Computed values

PBE run on Cu2MnHfS4 (copper manganese hafnium sulfide) (No. 121) (remark: not the ground state) finished: magnetic moment per atom = 0.62 μ_B/atom
PBEsol run on Ba2FeCoO6 (barium iron cobalt oxide) (No. 225) finished: magnetic moment per atom = 0.62 μ_B/atom
PBEsol run on LaScNiO4 (I4mm) finished: magnetic moment per atom = 0.06 μ_B/atom
revTPSS run on ZnMnTe2 (zinc manganese telluride) (No. 47) finished: magnetic moment per atom = 0.00 μ_B/atom
PBEsol run on intermetallic CoPt2Ni (No. 156) finished: magnetic moment per atom = 0.80 μ_B/atom
PBEsol run on CoSc2SiAs4 (No. 187) finished: magnetic moment per atom = 0.16 μ_B/atom
revPBE run on FeNiB2 (iron nickel boride) (No. 74), +4.5% biaxial strain in the (001) plane finished: magnetic moment per atom = 0.21 μ_B/atom
r2SCAN run on VCaGeO5 (No. 15) finished: magnetic moment per atom = 0.12 μ_B/atom
r2SCAN run on Sr2Ni2Zn5F18 (strontium nickel zinc fluoride) (No. 2) finished: magnetic moment per atom = 0.15 μ_B/atom
r2SCAN run on Sr2Fe2F9 (P21) finished: magnetic moment per atom = 0.04 μ_B/atom
PBEsol run on intermetallic Fe2PtNi5 (No. 25), +2% uniaxial strain along [001] finished: magnetic moment per atom = 1.17 μ_B/atom
LDA+U run on MgMnTe2 (magnesium manganese telluride) (No. 156), on the lattice of MgZnTe2 finished: magnetic moment per atom = 1.25 μ_B/atom
r2SCAN run on ordered Mg0.5Zn0.5CoF5 (No. 5) finished: magnetic moment per atom = 0.57 μ_B/atom
PBE+U run on MgCr2O4 (magnesium chromium oxide) (No. 141) finished: magnetic moment per atom = 0.00 μ_B/atom
LDA run on L12 Pt3Mn, at 3 GPa finished: magnetic moment per atom = 1.03 μ_B/atom [expt.: Pt3Mn (Pm-3m) at ambient pressure: saturation moment per atom = 1.01 μB]
MS2 run on NaMnH3 (sodium manganese hydride) (No. 221), -0.75% biaxial strain in the (111) plane (remark: not the ground state) finished: magnetic moment per atom = 0.00 μ_B/atom